Crystal & Space group & Case & Theory & Remark & Result & measured \\
\hline
yttrium monosilicide & P2_1/m & - & GAM & - & volume 20 Å³/atom & - \\
In2AlAs2Bi & Cm & - & vdW-DF-cx & - & theoretical band gap 0.0 eV & - \\
ordered Mg0.2Cd0.2Zn0.6S & R3m & - & MACE-MPA-0 (machine-learned potential) & - & shear modulus (Hill average) 24.48 GPa; Young's modulus (Hill average) 64.89 GPa; elastic constant C11 95.62 GPa; elastic constant C12 48.04 GPa; elastic constant C13 38.62 GPa; elastic constant C33 116.5 GPa & - \\
ordered MgPbS0.5Se1.5 & P3m1 & - & DFT-PBEsol & without LO-TO splitting & highest zone-center phonon frequency 331 cm-1 & - \\
Ga2Sc6C & Fm-3m & on the lattice of Sc6Ga2O & SCAN & - & theoretical band gap 0.0 eV & - \\
ordered Al3Mo0.5W0.5Co2 & I4/mmm & - & DFT (LDA) & - & net magnetic moment 0.0 μB/atom & - \\
silica & P1 & - & DFT (r2SCAN) & without LO-TO splitting & highest zone-center phonon frequency 1207 cm-1 & SiO2 (P42/mnm): highest zone-centre phonon 966.2 cm⁻¹ (Raman) \\
B3N2As & P3m1 & - & TASK & - & density of states within about 0.2 eV of the Fermi level 0.065 states/eV per atom & - \\
Sn2VI6 & C2/m & - & DFT (LDA) & - & mean electron effective mass 1.18 m_e & - \\
Al2B3N4As & Imm2 & - & DFT (r2SCAN) & - & shear modulus (Hill average) 172.6 GPa; Young's modulus (Hill average) 415.3 GPa; Poisson's ratio (Hill average) 0.203; Vickers hardness (empirical estimate) 26.07 GPa; longitudinal speed of sound in a polycrystal 10.81 km/s & - \\
gallium phosphide & P4_2/mnm & - & DFT-PBEsol & - & shear modulus (Hill average) 37.57 GPa; Young's modulus (Hill average) 97.05 GPa; elastic constant C11 114.0 GPa; elastic constant C12 61.88 GPa; elastic constant C13 46.44 GPa & GaP (F-43m): shear modulus 55.3 GPa (isotropic average of measured elastic constants), Young's modulus 142 GPa \\
ordered Cs0.2Rb0.2Li0.6I & Cm & - & DFT-PBEsol & - & theoretical smallest direct gap 3.823 eV & - \\
wurtzite indium antimonide & - & +1.5% shear strain between [0001] and [1-100] & TPSS & - & energy relative to the unstrained cell 0.388 meV/atom; shear stress 0.231 GPa & - \\
CuAu-ordered In0.5Ga0.5P & - & - & DFT (r2SCAN) & - & lattice constant a 4.001 Å; lattice constant c 5.713 Å; density 4.474 g/cm³; mean distance to the nearest neighbour 2.425 Å; shortest distance from Ga to another atom 2.390 Å & - \\
CuBaGe3 & I4mm & - & DFT (r2SCAN) & - & density of states within about 0.4 eV of the Fermi level 0.229 states/eV per atom; highest zone-centre vibration of the computed cell 203.9 cm⁻¹ & - \\
Al5Ir & Pmmm & +0.8% biaxial strain in the (010) plane & HISS & - & theoretical band gap 0.0 eV & - \\
Zn3Zr4Hf & P4/mmm & - & r2SCAN-L & doubtful: it relaxed to a cell whose proportions differ from the given one's by over 8% & formation energy -0.2 eV/atom & - \\
ScZrTi2P2 & I4mm & - & MACE-MPA-0 (machine-learned potential) & without LO-TO splitting & highest zone-center phonon frequency 327 cm-1 & - \\
CsKAs2O4 & C2 & on the lattice of CsKSb2O4 & DFT-PBEsol & - & lowest optical phonon at the zone centre (negative if imaginary) -132.3 cm⁻¹; mean electronic relative permittivity 3.199; long-wavelength refractive index (mean over directions) 1.788 & - \\
zircon-type ScPO4 & I41/amd & - & DFT-PBEsol & - & volume 10 Å³/atom & volume 10.43 Å³/atom (diffraction) \\
alpha-PbO2-type tin dioxide & Pbcn & - & DFT-PBEsol & doubtful & mean electronic relative permittivity 4.833; long-wavelength refractive index (mean over directions) 2.198 & SnO2 (rutile, P42/mnm): electronic permittivity 3.9; SnO2 (tetragonal, P42/mnm): refractive index 1.997 (293 K) \\
chromium monocarbide & Cmcm & - & DFT-PBEsol & - & formation energy 0.2 eV/atom & - \\
InAlPSb & Pmm2 & -1% biaxial strain in the (001) plane & DFT (r2SCAN) & - & energy relative to the unstrained cell 1.646 meV/atom; mean in-plane stress, positive in tension -0.963 GPa & - \\
molybdenum dinitride & P6_3/mmc & at 2.5 GPa & hybrid DFT (HSE06) & - & theoretical smallest direct gap 1.629 eV & - \\